First-principles data

When Cu2Ag5In3 (Pm) (at 6 GPa) is calculated with DFT-PBE, the d_max from Cu to its first coordination shell is 3.003 angstrom and the volumetric strain is -7.177 %.
We ran DFT-r2SCAN on Ni9Al2Ge (P-3m1) and found that its largest atomic spin magnetic moment is 0.276 Bohr magnetons.
We ran HSE06@PBE on InGaAl4P6 (C222) and found that its theoretical Eg is 2.3 eV.
When ordered Si0.5Sn0.5 (P63/mmc) is calculated with PET-OMAD-S (machine-learned potential), the Debye temperature from elastic constants is 245.8 K.
When purple plague (AuAl2) (at 5 GPa) is calculated with DFT-PBE, the N(E) within ~0.2 eV of EF is 0.296 states/eV per atom and the average Fermi velocity is 10.95 10⁵ m/s.
We ran DFT-PBE on Co3NiCu2 (Cm) (+1% uniaxial strain along [010]) and found that its N(E) within ~0.2 eV of EF is 1.007 states/eV per atom, its spin polarisation in the vicinity of the Fermi level is -66.70 %, its largest atomic spin magnetic moment is 1.681 Bohr magnetons, its strain energy per atom is 0.609 meV per atom and its applied uniaxial stress (σ > 0 for tension) is 1.938 GPa.
When VHfCN (R3m) is calculated with PET-OMat-S (machine-learned potential), the Voigt–Reuss–Hill shear modulus is 145.1 GPa, the Hill Young's modulus EH is 364.3 GPa, the elastic stiffness constant C11 is 447.9 GPa, the elastic stiffness constant C12 is 154.6 GPa, the elastic stiffness constant C13 is 147.9 GPa and the elastic stiffness constant C33 is 436.1 GPa.
We ran HSE06@PBE on a sheet of GeSb2Te4 and found that its theoretical smallest valence-to-conduction band gap at the same k-point is 1.213 eV.
When ordered ZnSi0.5Ge0.5P2 (Pc) is calculated with MACE-MPA-0 (machine-learned potential), the V/N is 20 A^3/atom.
We ran PET-OMat-S (machine-learned potential) on YAgSi (P-62m) and found that its heat of formation is -0.6 eV/atom.
When TiVGe4 (F222) (+1.6% uniaxial strain along [100]) is calculated with PET-MAD-S 1.6 (machine-learned potential), the V/N is 15 A^3/atom.
We ran HSE06+D3(BJ) on ordered Ge2Sn0.5Si0.5N4 (R3m) (-0.5% biaxial strain in the (0001) plane) and found that its theoretical Eg is 2.8 eV.
When ordered Zr0.75Ti0.25Se2 (Amm2) is calculated with DFT-PBE, the V/N is 30 A^3/atom.
We ran DFT-PBE on In6SbAs2P3 (P31m) (+2% biaxial strain in the (0001) plane, other dimensions held) and found that its lowest zone-center optical phonon frequency (negative if imaginary) is 44.52 cm^-1.
When CsRbSr2Cl6 (Amm2) is calculated with DFT-r2SCAN, the unit cell dimension a is 10.82 angstrom, the b is 4.328 angstrom, the unit-cell parameter c is 14.21 angstrom, the mass per unit volume is 3.026 g/cc, the mean nearest-neighbour distance is 2.984 angstrom and the d_min(Sr–first shell) is 2.853 angstrom.
We ran DFT-PBE on Ba2LaRuO6 (R-3) (at 5 GPa) and found that its largest atomic spin magnetic moment is 1.982 Bohr magnetons. Experiment gives Ba2LaRuO6 (P-1) at ambient pressure an ordered moment of 1.96 μB (powder, for Ru, neutron diffraction).